Calculated properties

According to DFT (PBEsol), Al3P2N (space group No. 119) (remark: doubtful) has a low-frequency dielectric constant of 12.8. At the DFT (PBEsol) level, CuBiW2O8 (space group No. 1) (under biaxial strain of +1% in the (001) plane) shows a low-frequency dielectric constant of 40.9. According to LDA+U, Sc2ZnSnO6 (space group No. 146) has a low-frequency dielectric constant of 16.4. According to r2SCAN+D3(BJ), Na2YInO4 (space group P2/m) (on the lattice of Na2YBiO4) has a low-frequency dielectric constant of 16.1. At the DFT (PBEsol) level, RbK4CuO2Se (space group No. 123) (remark: doubtful) shows a low-frequency dielectric constant of 8.3. At the r2SCAN+D3(BJ)-ATM level, chalcopyrite zinc silicon phosphide shows a low-frequency dielectric constant of 11.2. Experiment gives it a static permittivity of 11.52 (average over crystal directions). According to DFT (PBEsol), SrSbAsO6 (space group No. 149) has a low-frequency dielectric constant of 9.8. According to r2SCAN meta-GGA, Ba2CaO3 (space group No. 15) (shear strain of +3.6% between the [001] and [010] directions) has a low-frequency dielectric constant of 22.7. According to DFT (PBEsol), Rb2PBr5 (space group No. 107) has a low-frequency dielectric constant of 8.8. At the DFT (PBEsol) level, SnSi3O8 (space group No. 71) (remark: doubtful: two programs disagree under PBEsol) shows a low-frequency dielectric constant of 38.1. According to DFT (PBEsol), LiAgAl2Se4 (space group No. 121) has a low-frequency dielectric constant of 8.4. According to r2SCAN meta-GGA, NaBiHf2O6 (space group No. 146) (uniaxial strain ε = +3% along [11-20]) has a low-frequency dielectric constant of 34.4. According to DFT (PBEsol), Pb3ZrTi2O9 (space group No. 99) (remark: doubtful: it relaxed to a cell whose proportions differ from the given one's by over 8%) has a low-frequency dielectric constant of 191.3. According to r2SCAN meta-GGA, GaAl2N3 (space group Imm2) (on the lattice of ScAl2N3) has a low-frequency dielectric constant of 9.6. At the DFT (PBEsol) level, CuBS2 (space group No. 122) ((100) plane strained biaxially by +2.25%, remaining dimensions unchanged) shows a low-frequency dielectric constant of 10.0. According to r2SCAN meta-GGA, Al3BP3As (space group No. 25) (under biaxial strain of +1.5% in the (001) plane) (remark: doubtful) has a low-frequency dielectric constant of 10.4. According to DFT (PBEsol), LiBaSb (space group No. 187) (remark: doubtful) has a low-frequency dielectric constant of 22.0. According to DFT (PBEsol), Sr2Ga2Si2PN5 (space group No. 1) has a low-frequency dielectric constant of 14.6. At the DFT (PBEsol) level, CaC2N2SeS (space group No. 2) (remark: doubtful: it relaxed to a cell whose proportions differ from the given one's by over 8%) shows a low-frequency dielectric constant of 8.3. At the r2SCAN meta-GGA level, K3CuC4N4 (space group No. 161) shows a low-frequency dielectric constant of 5.9. At the DFT (PBEsol) level, Ga3InN4 (space group No. 160) (remark: doubtful) shows a low-frequency dielectric constant of 12.2. According to DFT (PBEsol), Rb2InLaS4 (space group P2/m) (remark: doubtful) has a low-frequency dielectric constant of 16.3. At the DFT (PBEsol) level, LiLuS2 (space group I41/amd) shows a low-frequency dielectric constant of 19.1. According to r2SCAN+D3(BJ), RbSrCO3F (space group P-6m2) has a low-frequency dielectric constant of 6.7. According to DFT (PBEsol), MgSbSe2Br (space group No. 12) has a low-frequency dielectric constant of 23.7. According to r2SCAN meta-GGA, ZnN6 (space group C2) (-2.4% biaxial strain in the (001) plane, other dimensions held) has a low-frequency dielectric constant of 5.4. At the DFT (PBEsol) level, Ca2MgTe3 (space group No. 164) shows a low-frequency dielectric constant of 14.8. At the r2SCAN meta-GGA level, Sr2AlO3H (space group No. 107) shows a low-frequency dielectric constant of 11.2. According to DFT (PBEsol), NaRa2O6Br (space group No. 225) (remark: doubtful) has a low-frequency dielectric constant of 12.5. According to r2SCAN meta-GGA, Sc3InO6 (space group No. 148) has a low-frequency dielectric constant of 14.3. At the DFT (PBEsol) level, YInO3 (space group Pnma) shows a low-frequency dielectric constant of 37.4. In the lab, YInO3 (hexagonal, P63cm) shows a static permittivity of 10 (298 K, impedance analysis). According to DFT (PBEsol), MgAgScTe3 (space group Cm) has a low-frequency dielectric constant of 10.0.